Calculated properties

* matlockite-type barium fluorobromide: DFT (r2SCAN) maximum zone-center phonon frequency without the nonanalytic correction 264 1/cm, Raman shift of the strongest line from 120 to 400 cm⁻¹ 231 1/cm, scattering efficiency S of the strongest band at Raman shifts from 120 to 400 cm⁻¹ 31.6 10⁻⁹ per cm and steradian, Raman efficiency summed over all non-longitudinal modes between 120 and 400 cm⁻¹ 58.8 10⁻⁹ per cm and steradian, fraction of the full spectrum's integrated Raman intensity due to the strongest line from 120 to 400 cm⁻¹ 43 %
* CsAl(CO3)2 (R-3, No. 148): hybrid DFT (HSE06) formation energy from the elements -2.0 eV/atom
* PtCuB (Fdd2, No. 43): DFT (r2SCAN) density ρ 12.32 g/cm^3, crystal binding energy relative to isolated atoms 5.32 eV/atom, DOS(E_F) 0.287 per eV per atom
* KGaGe (P6_3/mmc, No. 194): DFT (r2SCAN) V/N 28 Å^3/atom
* Hg3TiSe2F6 (P-3m1): the Bethe-Salpeter equation (on r²SCAN's bands) total oscillator strength density of the lowest-lying bright exciton 9.29 per nm³, singlet–triplet exchange splitting of the lowest exciton 332.5 meV, S_1 exciton binding energy (BSE) 0.474 eV, splitting between the lowest singlet and the lowest bright exciton 0.000 meV
* BaAl2Te4 (P4/nbm, No. 125): r²SCAN+rVV10 V/N 35 Å^3/atom; vs experiment: volume 34.77 Å³/atom (diffraction)
* BaMn2As2 (barium manganese arsenide) (I4/mmm, No. 139): r²SCAN+rVV10 V/N 23 Å^3/atom
* TlAgTe (Pnma): r²SCAN+rVV10 min. optical phonon freq. (Γ point) 22 1/cm, highest zone-centre phonon wavenumber with the longitudinal-optical (LO) correction 137 1/cm, average frequency ω_avg of the polar lattice vibrations 49 1/cm